Mg2SSe [Pmmn], (010) surface, 16.0 Å film | HSE06 | calculated bandgap energy: 2.9 eV
orthorhombic tantalum iridium carbide Ta4IrC2 [Cmcm], Ta_Ir^× defect, 42-atom supercell, elemental reference states | HSE06 (remark: doubtful: it includes the strain energy of another functional's geometry) | energy of formation: 2.4 eV
cubic Rh-Sn compound Rh3Sn7 [Im-3m] | PBEsol | N(E) within ~0.4 eV of EF: 0.387 states/eV per atom
CoCu8 [I4/mmm], (110) surface, 10.6 Å film | r2SCAN | net spin moment: 0.2 μB/atom
tetragonal Ru-Rh-Pt compound RuRh2Pt(100) surface [I4/mmm], 3.8 Å slab | LDA | N(E) within ~0.2 eV of EF: 1.900 states/eV per atom
monoclinic BaS4Se2Ta2 [Cm] | r2SCAN (remark: doubtful: the cell and its end members may not have kept one structure) | mixing energy relative to BaTa2S6 and BaTa2Se6 in the C2/m structure: -9.683 meV per atom
monoclinic gadolinium bismuth oxide GdBiO3 [Cm], V_O^× defect (site 4 of 4), supercell of 30 atoms | HSE06 | calculated max. energy gap near EF: 2.129 eV | calculated occupied-unoccupied gap: 1.683 eV | net spin magnetic moment per cell: 42 Bohr magnetons | largest on-site spin moment: 6.925 Bohr magnetons [experimental value: undoped GdBiO3 (fluorite-type cubic, Fm-3m): band gap = 2.25 eV (powder, UV-Vis diffuse reflectance)]
orthorhombic Sc-Hf-Pt compound ScHf3Pt2(110) surface [Pmc2_1], 7.9 Å slab | MS0 | work function φ: 3.3 eV
rhombohedral Ge3N8SiSn2 [R3m] | r2SCAN+D3(BJ) | calculated max. energy gap near EF: 2.006 eV | calculated occupied-unoccupied gap: 2.006 eV
TiCuAl2 [R-3m], (11-20) surface, 4.2 Å film | HISS | work function φ: 4.0 eV
tetragonal Ti-Fe-Rh compound Ti3FeRh2(110) surface [P4/mmm], 8.2 Å slab | LDA | calculated bandgap energy: 0.0 eV
orthorhombic AlAs2Ga2InP2 [Fmm2] | PBEsol | Voigt–Reuss–Hill shear modulus: 40.77 GPa | Young's modulus (Voigt–Reuss–Hill average): 103.1 GPa | mixing energy relative to Ga3AlP2As2 and In3AlP2As2 in the Fmm2 structure: 8.654 meV per atom | VRH Poisson's ratio: 0.264 | Vickers hardness (empirical model): 6.156 GPa | longitudinal sound velocity vl (polycrystalline): 5.309 km s⁻¹
orthorhombic Mg-Zn-Ga compound MgZn6Ga2 [Immm] | PBEsol | min. optical phonon freq. at Γ (imag. as negative): 40.59 cm-1
orthorhombic CGeSi8 [Imm2], V_Si^× defect (site 2 of 8), 50-atom supercell, elemental reference states | SOGGA (remark: doubtful: it includes the strain energy of another functional's geometry) | energy of formation: 1.6 eV
monoclinic hafnium niobium carbide Hf2Nb2C3(001) surface [C2/m], 10.7 Å slab | PBEsol | surface formation energy: 2.5 J m⁻²
orthorhombic tungsten titanium molybdenum silicide W2TiMoSi4 [Pmm2], V_Si^× defect (next to 4 Mo, 6 Si and 2 W), supercell of 32 atoms | BEEF-vdW | N(E) within ~0.4 eV of EF: 0.567 states/eV per atom
tetragonal strontium nickel tin germanide SrNiSnGe2 [I4mm], V_Sn^× defect, 25-atom supercell, elemental reference states | PET-MAD-S 1.6 (machine-learned potential) | energy of formation: 1.1 eV
Ti2CSb [P63/mmc], (10-10) surface, 11.1 Å film | r2SCAN | work function φ: 3.4 eV
AlB2-type ZrB2 [P6/mmm], (10-11) surface, 8.6 Å film | PBEsol | surface formation energy: 3.2 J m⁻²
orthorhombic lead oxide PbO2 [Pnma], Sn_Pb defect, substituted fraction x = 1/8 | LDA | N(E) within ~0.4 eV of EF: 0.470 states/eV per atom
monoclinic zirconium titanium tin sulfide ZrTi2SnS8 [P2/m], Sn_i^× defect, supercell of 24 atoms | HSE06+D3(BJ) | calculated occupied-unoccupied gap: 0.000 eV
CGaV2 MAX phase(11-20) surface, 7.3 Å slab | r2SCAN+SOC (remark: doubtful: it includes the strain energy of another functional's geometry) | surface formation energy: 2.8 J m⁻²
hexagonal Mg-Hf-Pd compound MgHfPd2 [P6_3/mmc], Au_Pd defect, substituted fraction x = 1/16 | optB86b-vdW (remark: doubtful: it includes the strain energy of another functional's geometry) | ΔE_sub: 0.2 eV
cubic Mg-Sc-Zn-In compound MgScZnIn(110) surface [F-43m], 21.6 Å slab | rMS-RPBEl | work function φ: 4.0 eV
monoclinic Ag-In-Sn compound Ag5InSn [C2/c] | r2SCAN | N(E) within ~0.4 eV of EF: 0.253 states/eV per atom
tetragonal Pd-Ag compound Pd5Ag(101) surface [P4/mmm], 10.7 Å slab | MS1 (remark: doubtful: it includes the strain energy of another functional's geometry) | surface formation energy: 1.5 J m⁻²
tungsten carbide W2C, slab cut parallel to the (11-20) plane, ~10 Å thick, outermost W replaced by Mo | r2SCAN | work function φ: 3.5 eV
BaMgLa2O5 [Immm], Cs substituting for Ba, 1 in 5 | r2SCAN+SOC | ΔE_sub: 4.3 eV
ramsdellite TiO2 [Pnma], Te substituting for Ti, 1 in 16 | HSE06 | calculated max. energy gap near EF: 2.977 eV | calculated occupied-unoccupied gap: 2.977 eV [experimental value: undoped TiO2 (phase not stated): band gap = 3.2 eV]
HfZr3Ti2Ni2 [I4mm] | MS1 (remark: doubtful: it includes the strain energy of another functional's geometry) | mixing energy relative to Hf2TiNi and Zr2TiNi in the P4/mmm structure: -0.028 meV per atom
tetragonal Ga2GeSe(110) surface [I-42d], 4.0 Å slab | HSE06 | calculated minimum direct band gap: 2.050 eV
cubic Ru-Zn compound RuZn6 [Fm-3m] | PET-OMat-S (machine-learned potential) | bulk modulus B: 105 GPa